formula; symmetry; system; functional; cell volume per atom [Å³/atom]; measured
BaS2; I4/mmm; -; SevenNet-l3i5+D3(BJ) (machine-learned potential); 27.0; BaS2 (C2/c): volume = 29.04 Å³/atom (diffraction)
GeN2Zn; P2_1/c, #14; -; DFT (PBE); 12.4; GeN2Zn (Pna21): volume = 11.40 Å³/atom (diffraction)
CoGe2Ni2PtSi2; Pm, #6; -1.5% (010) biaxial strain; PET-OMat-S (machine-learned potential); 13.5; -
TaTi; P-3m1, #164; -; PBE+D3(BJ)-ATM+SOC; 17.5; -